Simulation summary

1. Y5W4Mo2O26 (yttrium tungsten molybdenum oxide) in No. 2, (1-10) facet, on: anion: r²SCAN+U E_ads(H) on an anion -3.01 eV
2. Nd28C2O41 in P-1: r2SCAN elastic modulus (E) 119 GPa
3. TiVB3 (titanium vanadium boride) in No. 141, spin polarisation off: r2SCAN cell volume per atom 8.7 Å³/atom
4. rhombohedral lanthanum gallium oxide: HSE06 cell volume per atom 11.8 Å³/atom [measured: volume 11.91 Å³/atom (diffraction)]
5. 2H-TaLiS2 in No. 194, point defect H(i): r²SCAN+rVV10, against HSE06's band edges donor level below the CBM 0.18 eV, depth ΔE of the deepest defect level from the closer of Ec and Ev 0.18 eV
6. AgBiO2 (silver bismuth oxide) in No. 166: r2SCAN density 7.88 g/cm³, energy above the lowest-energy combination of other phases 102 meV/atom, atomisation energy per atom 3.47 eV/atom
7. ZrSn3O8 (zirconium tin oxide) in No. 18: HSE06 calculated band gap 4.10 eV
8. Mg4Sc5In3S16 (magnesium scandium indium sulfide) in No. 166, (10-14) facet: r²SCAN+rVV10 E_surf 0.73 J m⁻²
9. ordered Sc1.5Al0.5N in No. 194: r²SCAN+rVV10 net spin moment 0.00 μB/atom
10. (010)-oriented Ni23Ge6Se4 surface in No. 21, spin polarisation off: r²SCAN+rVV10 E_surf 0.36 J m⁻²
11. SrSc2Hf2N5 (strontium scandium hafnium nitride) in No. 12: a learned potential, on a structure that the potential relaxed and DFT didn't volume after relaxation with a machine-learning interatomic potential instead of DFT 12.48 Å³/atom, ΔEf with both energy and relaxation from an ML potential instead of DFT -1.790 eV/atom, energy relative to competing phases from a machine-learning potential, on a geometry optimized with the potential but not with DFT 93 meV/atom
12. MgGa2O4 in Imma: HSE06 formation enthalpy -2.24 eV/atom
13. La6PdI8 in R-3, (0001) surface: r²SCAN+rVV10 E_surf 0.10 J m⁻²
14. AcO4N in No. 190: r2SCAN cell volume per atom 14.1 Å³/atom
15. Sn4Cd4AgRh4Li3 in No. 111: r²SCAN+rVV10 (remark: the magnetic order is undecided) maximum local magnetic moment 0.31 μ_B, magnetic polarization J 0.00 T, absolute spin polarisation at the Fermi level 0.00 %, energy by which FM order is favored over the best competing order -3 meV per magnetic atom
16. Ba2InAlO5 (barium indium aluminum oxide) in No. 139, ion: O, by: vacancy, directions: 1: HSE06 (on a learned potential's structures, which DFT didn't relax again where its forces were small, with any size correction from that potential's own relaxations, and in HSE06's lattice) activation energy for oxygen migration by the vacancy mechanism along the most favourable path, calculated with HSE06 2.23 eV